Computed values

[r²SCAN+D3(BJ)] CsRbMgSn [Amm2], neutral Mg antisite on the Sn site (site 1 of 2), 32-atom supercell: net spin magnetic moment per cell = 2 μ_B, maximum local spin moment = 0.155 μ_B
[DFT-r2SCAN] L12 ScRh3: lattice parameter along the a axis = 3.896 Å, crystal density = 9.934 g/cm^3, ⟨dNN⟩ = 2.755 Å, smallest interatomic separation = 2.755 Å [experiment: a = 3.903 Å (polycrystal)]
[DFT-r2SCAN] MnFe5Co2 [I4/mmm], neutral Mn vacancy defect, 32-atom supercell: DOS near EF (about ±0.4 eV) = 0.546 states/eV per atom, DOS spin polarization near EF = -47.09 %, net spin magnetic moment per cell = 78.89 μ_B, maximum local spin moment = 3.397 μ_B
[DFT-r2SCAN] Sr2TiAlO6 [Fm-3m], neutral Ti vacancy defect, 40-atom supercell: DOS near EF (about ±0.4 eV) = 0.742 states/eV per atom
[DFT-PBEsol] La2Hf2O5Se2 [I4/mmm]: lowest zone-center optical phonon frequency (negative if imaginary) = 43.90 cm^-1
[MACE-MPA-0 (machine-learned potential)] Sc2Co3RhSn2 [Fmmm]: atomic volume = 15.4 Å³ per atom
[rVV10] W2S3Te [P2/m], sheet, 1 layer: theoretical smallest valence-to-conduction band gap at the same k-point = 1.541 eV
[DFT-r2SCAN] Na2Li2CaBi2 [R-3m], (11-20) facet, 7.4-Å-thick slab: conduction band minimum below the vacuum level = 3.06 eV
[r²SCAN+SOC] CsK4H5 [C2/m], (110) surface, 11.5 Å film: conduction band minimum below the vacuum level = 0.71 eV
[PBEsol+D3(BJ)] Ga6Te2Se3S [Cm], two-dimensional crystal, 1 ML: average electron effective mass = 0.27 m_e
[DFT-PBEsol] BaCo2Ga3 [Cmcm]: lattice parameter along the a axis = 10.51 Å, b-axis length = 7.513 Å, c-axis lattice parameter = 5.214 Å
[DFT-HSE06] Na2AgAsS4 [I-4], (100) surface, 10.5 Å film: ⟨dNN⟩ = 2.380 Å, film thickness (nucleus to nucleus) = 9.590 Å, smallest interatomic separation = 2.128 Å
[HISS] Zr3Te [P4/mmm], (110) facet, 7.8-Å-thick slab: DOS near EF (about ±0.2 eV) = 0.778 states/eV per atom
[DFT-PBEsol] MnPd5Ga [P4/mmm]: net spin magnetic moment per cell = 15.93 μ_B, maximum local spin moment = 3.847 μ_B
[PET-OMAD-S (machine-learned potential)] CuFe2S3 [Pnma], (010) surface, 4.8 Å film: surface energy γ = 0.87 J/m²
[WC] Ag2TeI4 [I4/m], (100) facet, 16.0-Å-thick slab: theoretical band gap = 0.89 eV
[HSEsol] Hf2TiNi2 [C2/m]: DOS near EF (about ±0.4 eV) = 0.764 states/eV per atom
[r²SCAN+rVV10] BaZrO3 (barium zirconate) [I4/mcm], substitutional Co on the Zr site, substituted fraction x = 1/6 (remark: doubtful: the moment doesn't fit the electron count, so bands are partly filled on this k-mesh): theoretical widest gap in the density of states around EF = 1.019 eV, theoretical E_gap (HOMO-LUMO) = 0.000 eV [experiment: undoped BaZrO3 (perovskite, Pm-3m): band gap 5.0 eV (powder, optical spectroscopy)]
[DFT-HSE06] YbIn3 [Pm-3m], (111) facet, 7.9-Å-thick slab (remark: doubtful: it includes the strain energy of another functional's geometry): surface energy γ = 0.66 J/m²
[DFT-PBEsol] Cu2ZrS3, two-dimensional crystal: ionization energy = 5.27 eV
[DFT-r2SCAN] RuNi3Pt2 [Amm2]: net magnetic moment μ = 0.71 μ_B/atom
[DFT-PBEsol] Mg4FeRh5 [P4/mmm], (101) facet, 6.0-Å-thick slab: net magnetic moment μ = 0.38 μ_B/atom
[r²SCAN-L] Ag2GaS3 [Cc] (remark: doubtful: it includes the strain energy of another functional's geometry): E_form = -0.38 eV atom⁻¹
[DFT-HSE06] CrO2F2 (chromyl fluoride) [P2_1/c] (remark: doubtful: a label or description may not fit the structure that was computed): theoretical widest gap in the density of states around EF = 4.415 eV, theoretical E_gap (HOMO-LUMO) = 4.415 eV
[DFT (LDA)] MnCoGe [P6_3/mmc], substitutional Rh on the Co site, substituted fraction x = 1/12: DOS near EF (about ±0.4 eV) = 0.859 states/eV per atom, DOS spin polarization near EF = -14.42 %, net spin magnetic moment per cell = 31.82 μ_B, maximum local spin moment = 2.330 μ_B
[DFT-PBEsol] Mg2CdZnSe4 [Cm], (010) facet, 10.4-Å-thick slab: conduction band minimum below the vacuum level = 3.91 eV
[rev-vdW-DF2] Fe2Pd6Ag, (001) slab, ~8 Å thick, indexed on the ordered crystal's axes, outermost Fe replaced by Ni: work function Φ = 5.03 eV
[r²SCAN+D3(BJ)] SnPt3Se8 [P2/m], neutral Se antisite on the Pt site (site 3 of 3), 24-atom supercell, referenced to the pure elements: E_f = 1.96 eV
[DFT-r2SCAN] Cd5Hg3Se6Te2 [P1], neutral Te vacancy defect (next to 2 Cd and 2 Hg), 32-atom supercell: mean outward NN displacement Δr around the defect = -0.257 Å, maximum atomic displacement in the host lattice = 1.040 Å
[GAM] NbTi5Si6 [Immm], neutral Si vacancy defect (site 1 of 3), 24-atom supercell, referenced to the pure elements (remark: doubtful: it includes the strain energy of another functional's geometry): E_f = 4.26 eV
[DFT-r2SCAN] RuCo2CuAl4 [C2/m]: DOS near EF (about ±0.4 eV) = 0.351 states/eV per atom
[DFT-PBEsol] CoNi3In12 [Amm2]: mixing enthalpy with respect to P42/mnm CoIn3 and P42/mnm NiIn3 = 1.740 meV/atom